compound & symmetry & system & method & remark & result & experiment \\
\hline
ZrMoSe₄ & P6̄m2, hexagonal & - & GFN1-xTB (tight binding) & doubtful: it relaxed to a cell whose proportions differ from the given one's by over 8% & compression modulus 46 GPa & - \\
Au₂In₆Sn & P3̄m1, trigonal & (0001) in-plane biaxial strain of -1.2% & DFT-r2SCAN & doubtful & density of states N(E) averaged over approximately EF ± 0.4 eV 0.312 states/eV per atom; E_strained − E_unstrained 2.244 meV/atom & - \\
In₂SeS & - & two-dimensional structure & DFT-PBEsol & - & softest optical mode frequency at q = 0 (negative if unstable) 41.41 cm⁻¹ & - \\
zinc-blende SnGe & - & - & DFT-PBEsol & - & volume per atom 30 A^3/atom & - \\
Ba₂SnGeF₁₂ & C2/m, monoclinic & - & PET-MAD-S 1.6 (machine-learned potential) & without LO-TO splitting & ω_max(Γ) 636 cm⁻¹ & - \\
V4GaS8 & F-43m & -1.2% uniaxial strain along [001] & DFT-PBE & doubtful: the average over energy may be far from the value at the Fermi level itself, and can even change the other way & density of states N(E) averaged over approximately EF ± 0.4 eV 0.406 states/eV per atom; spin polarization near the Fermi level -26.59 % & - \\
LaYAl₂O₆ & P4/mmm, tetragonal & - & MACE-MPA-0 (machine-learned potential) & - & softest optical mode frequency at q = 0 (negative if unstable) -62.90 cm⁻¹ & - \\
aluminum nitride & Fm3̄m, cubic & - & MACE-MPA-0 (machine-learned potential) & - & G_VRH 222.4 GPa; Young's modulus (Voigt–Reuss–Hill average) 514.0 GPa; single-crystal elastic constant C11 445.2 GPa; single-crystal elastic constant C12 150.5 GPa; single-crystal elastic constant C44 293.1 GPa & AlN (P63mc): shear modulus = 130.8 GPa, Young's modulus = 345 GPa (bulk value) \\
SnSiTe & P4/nmm, tetragonal & - & PBE+D3(BJ) & - & theoretical bandgap 0.0 eV & - \\
CsKAgBiBr₆ & F4̄3m, cubic & - & DFT-PBEsol & - & theoretical lowest direct bandgap 2.231 eV & - \\
Cr₂AlGaO₆ & R3, rhombohedral & - & DFT (LDA) & not the ground state & largest atomic spin magnetic moment 2.368 Bohr magnetons & - \\
Li₄GaBSb₂ & R3̄m, rhombohedral & pressure: 1.5 GPa & PET-MAD-S 1.6 (machine-learned potential) & - & volume per atom 17 A^3/atom & - \\
HfTiMo₂ & P2/m, monoclinic & pressure: 6 GPa & DFT-PBEsol & - & density of states N(E) averaged over approximately EF ± 0.2 eV 1.056 states/eV per atom & - \\
Pb₄Sn₂Ta₂O₁₃ & Imm2, orthorhombic & - & DFT-PBE & - & enthalpy of formation -2.0 eV/atom & - \\
B2 YRh & - & - & optB86b-vdW & - & volume per atom 20 A^3/atom & volume = 19.77 Å³/atom (diffraction) \\
Hg3Zn & Pm-3m & - & DFT-PBE & - & density of states N(E) averaged over approximately EF ± 0.2 eV 0.329 states/eV per atom & - \\
NaKO & F4̄3m, cubic & - & SevenNet-0 (machine-learned potential) & - & volume per atom 19 A^3/atom & - \\
WSiGe & P3212 & - & DFT (LDA) & doubtful: it includes the strain energy of another functional's geometry & enthalpy of formation -0.1 eV/atom & - \\
RuGeS₄ & Cmmm, orthorhombic & pressure: 2.5 GPa & DFT-PBEsol & - & density of states N(E) averaged over approximately EF ± 0.2 eV 0.489 states/eV per atom & - \\
InScAsCl & R3m & at 2 GPa & r2SCAN+rVV10 & - & volume per atom 27 A^3/atom & - \\
NbMoSe4 & Pmma & at 2 GPa & optB86b-vdW & doubtful & density of states N(E) averaged over approximately EF ± 0.4 eV 0.515 states/eV per atom & - \\
ThO2 & Fm-3m & -2% biaxial strain in the (001) plane & DFT (LDA) & doubtful & hole conductivity effective mass (directional harmonic mean) 1.190 m_0 & - \\
Ni₄SeTe₃ & P3̄m1, trigonal & P3̄m1 configuration, 50% heteroatomic pairs & optB86b-vdW & doubtful: it includes the strain energy of another functional's geometry & enthalpy of formation -0.2 eV/atom & - \\
lead hafnate & I4/m, tetragonal & - & DFT-PBEsol & - & electron effective mass 0.38 m_0 & - \\
TiBiAl₂O₆ & R3, rhombohedral & - & DFT-PBEsol & - & cell length a 5.181 Å; c 13.29 Å; density 6.560 g/cm3; average nearest-neighbor distance 1.948 Å; shortest Bi–neighbor distance in the first coordination shell 2.306 Å; maximum first-shell Bi–neighbour separation r_max 2.469 Å & - \\
rock-salt cadmium sulfide & Fm3̄m, cubic & pressure: 3 GPa & PET-MAD-S 1.6 (machine-learned potential) & - & enthalpy referenced to the hexagonal wurtzite (WZ) structure -14.29 meV/atom & - \\
Ge5SiN8 & Pm & at 5 GPa & HSE06@PBE & - & theoretical bandgap 3.9 eV & - \\
delafossite CuYO₂ & R3̄m, rhombohedral & - & PET-OMAD-S+D3(BJ) (machine-learned potential) & - & volume per atom 15 A^3/atom & - \\
WZr₂TaSi₄ & Pmmm, orthorhombic & - & DFT-PBE & doubtful: it includes the strain energy of another functional's geometry & enthalpy of formation -0.2 eV/atom & - \\
Mo₂SSe₃ & P3̄m1, trigonal & - & r2SCAN+rVV10 & - & theoretical bandgap 0.5 eV & - \\
B1 lithium chloride & - & uniaxial strain ε = +0.8% along [001] & DFT-PBEsol & - & theoretical lowest direct bandgap 6.330 eV & unstrained LiCl (Fm-3m): optical gap = 8.6 eV (lowest absorption peak) \\
Pb2ZrTiO6 & P4mm & +1% uniaxial strain along [110], other dimensions held & DFT-PBE & - & average nearest-neighbor distance 2.046 Å; maximum first-shell Zr–neighbour separation r_max 2.117 Å & - \\